Calculated properties

Compound & Symmetry & Theory & Theoretical E$_{gap}$ [eV] & experimental value \\
\hline
C$_{15}$H$_{12}$N$_4$O & #2 & HSE & 3.21 & - \\
C$_{22}$H$_{24}$Cd$_2$N$_{10}$O$_{12}$S$_2$ & #2 & HSE & 4.53 & - \\
Bi$_2$SF$_4$ & #136 & HSE & 2.41 & - \\
K2Co2Cl7 & P21 & r2SCAN+U+rVV10 & 0.17 & - \\
Pu2Cl5 & C2/c & HSE & 0.43 & - \\
TaO(AsO$_4$) & #85 & HSE & 5.38 & - \\
vanadium molybdenum selenide V$_3$MoSe$_8$ & #6 & HSE & 0.00 & - \\
Sr$_2$PdSn intermetallic & #38 & r²SCAN & 0.00 & - \\
sodium lithium rhodium oxide Na$_2$Li$_2$RhO$_4$ & #12 & HSE & 1.57 & - \\
rubidium thallium molybdenum sulfide RbTlMoS$_4$ & #63 & HSE & 1.31 & - \\
AlCl₂F & Immm & HSE & 6.90 & - \\
barium rhodium neptunium sulfide BaRhNp$_2$S$_4$ & #63 & HSE & 0.00 & - \\
Y$_3$In$_2$Ga$_3$O$_{12}$ garnet & - & HSE & 4.56 & Y3In2Ga3O12 (Ia-3d): band gap = 4.96 eV (powder, Cr3+-doped phosphor host) \\
USbS4 & C2/m & HSE & 1.51 & - \\
C10H8F3LiN4O & P-1 & HSE & 4.52 & - \\
BaAg$_2$SiTe$_3$S & #8 & r2SCAN+rVV10 & 0.82 & - \\
Ba$_5$Nb$_3$O$_3$F$_{20}$ & #176 & HSE & 2.96 & - \\
Nb3Co8Zn & R3m & r²SCAN & 0.00 & - \\
thallium scandium gallium chloride Tl$_2$ScGaCl$_6$ & #148 & HSE & 3.57 & - \\
LaCoO3 & R-3c & HSE & 2.67 & band gap = 0.3 eV (at an unstated temperature, by optical conductivity) \\
RbNaSe3 & Cmc21 & HSE & 1.77 & - \\
potassium indium tin chloride KInSnCl$_4$ & #107 & HSE & 2.14 & - \\
(C$_4$H$_6$O$_2$N$_2$)(C$_4$H$_4$O$_4$) & #2 & r2SCAN+rVV10 & 2.85 & - \\
zinc manganese telluride Zn$_4$MnTe$_5$ & #82 & HSE & 2.54 & - \\